DFT results

Crystal	Symmetry	System	Theory	Remark	Result	measured
Hf2WTiO8	Cmmm	Ta substituting for Hf, 1 in 4	DFT (LDA)	doubtful: the cells may differ in a second way, such as a distortion that only some of them made, so their differences needn't come from the stated change	average nearest-neighbor distance at the 6-coordinate dopant site 1.983 Å	-
ZrNbC2	R-3m	W substituting for Nb, 1 in 7	DFT (LDA)	-	DOS near EF (about ±0.4 eV) 0.311 states/eV per atom	-
orthorhombic Ta2HfC3	Immm, orthorhombic	-	DFT-r2SCAN	-	volume 11.5 Å³/atom	-
monoclinic Mn2SiGe	P21, monoclinic	(100) facet, 4.6 Å thick film	PET-OMat-S (machine-learned potential)	-	surface formation energy 1.43 J/m2	-
trigonal HfSiC2	P3m1, trigonal	neutral Hf vacancy (site 3 of 3), calculated in a cell of 36 atoms	DFT-PBE	-	mean outward relaxation of the nearest neighbours around the defect 0.115 Å; maximum host-atom displacement 0.128 Å	-
TaWMoSi6	Cm	-	SCAN	-	DOS near EF (about ±0.4 eV) 0.216 states/eV per atom	-
cubic Se (selenium)	Pm-3m, cubic	substitutional S dopant, 1/64 substitution	PET-MAD-S 1.6 (machine-learned potential)	-	energy of substitution 0.66 eV	-
WGe2	I4/mmm	neutral H interstitial, 48-atom cell	DFT-PBEsol	-	DOS near EF (about ±0.4 eV) 0.264 states/eV per atom	-
wolframite-type scandium tantalate	-	neutral O vacancy (next to 2 Sc and 1 Ta), 24-atom cell, μi = μi(pure element)	r2SCAN+D3(BJ)-ATM	doubtful: it includes the strain energy of another functional's geometry	E_form 7.20 eV	-
β-potassium bismuth sulfide	-	-	HSE06@PBE	-	computed energy band gap 2.11 eV	band gap = 1.55 eV (powder, diffuse reflectance)
trigonal In6As2PSb3	P31m, trigonal	-	PBE0	-	computed energy band gap 0.69 eV	-
Ga4AlP2As3	I-4m2	(100) surface, 7.9 Å film	DFT (LDA)	-	IP 5.29 eV	-
In2O3	Pbcn	(100) surface, 4.0 Å film	DFT-PBEsol	-	IP 6.09 eV	In2O3 (Ia-3): ionisation energy = 8.15 eV
collapsed tetragonal Ca122	I4/mmm, tetragonal	(101) facet, 3.7 Å thick film	DFT-PBEsol	doubtful	surface formation energy 1.41 J/m2	-
monoclinic MgGeO3 (magnesium metagermanate)	C2/m, monoclinic	(100) facet, 10.7 Å thick film	DFT-PBEsol	-	computed smallest valence-to-conduction band gap at the same k-point 1.994 eV	bulk MgGeO3 (Pbca): optical gap = 5.68 eV (polycrystal, 295 K, diffuse reflectance)
trigonal Zn2MgO3	P3m1, trigonal	(11-20) facet, 6.5 Å thick film	r2SCAN+D3(BJ)-ATM	-	electron affinity χ 3.54 eV	-
α′-FeCo	-	Pd dopant on a Co site, x_Pd = 6.25%	DFT-PBE	-	DOS near EF (about ±0.4 eV) 0.744 states/eV per atom; spin polarization ratio near the Fermi energy -59.65 %; total spin moment per cell 71.45 μB; largest local magnetic moment (spin contribution) 2.796 μB	-
trigonal CSi2	P3m1, trigonal	(11-20) facet, 8.0 Å thick film	Tersoff (force field)	-	surface formation energy 1.36 J/m2	-
rhombohedral GaInN2	R3m, rhombohedral	S dopant on a N site (next to 1 Ga and 3 In), x_S = 25%	DFT-PBEsol	doubtful: the moment doesn't fit the electron count, so bands are partly filled on this k-mesh	total spin moment per cell 0.570 μB; largest local magnetic moment (spin contribution) 0.118 μB	-
trigonal SnSSe	P3m1, trigonal	P dopant on a Se site (site 1 of 5), x_P = 6.67%	rev-vdW-DF2	doubtful: the moment doesn't fit the electron count, so bands are partly filled on this k-mesh	total spin moment per cell 0.756 μB; largest local magnetic moment (spin contribution) 0.101 μB	-
Cd4MgZn3Se3Te5	Pm	-	PET-OMat-S (machine-learned potential)	-	GH 16.88 GPa; Young's modulus E in the Hill approximation 44.45 GPa; maximum zone-centre vibrational frequency of the computational cell 264.9 cm⁻¹; mixing energy relative to Cd4Zn4Se3Te5 and Cd4Mg4Se3Te5 in the Pm structure -1.872 meV atom⁻¹; ν (Hill average) 0.317; vL (polycrystal) 3.484 km/s	-
trigonal HgCdS2	P3m1, trigonal	(11-20) facet, 6.2 Å thick film	DFT-HSE06	-	computed energy band gap 2.65 eV	-
tetragonal Ag3Pd	I4/mmm, tetragonal	(100) facet, 4.1 Å thick film	DFT-PBE	-	workfunction 4.64 eV	-
cubic AlMg	Fd-3m, cubic	(001) facet, 6.4 Å thick film	DFT (LDA)	doubtful	DOS near EF (about ±0.2 eV) 0.537 states/eV per atom	-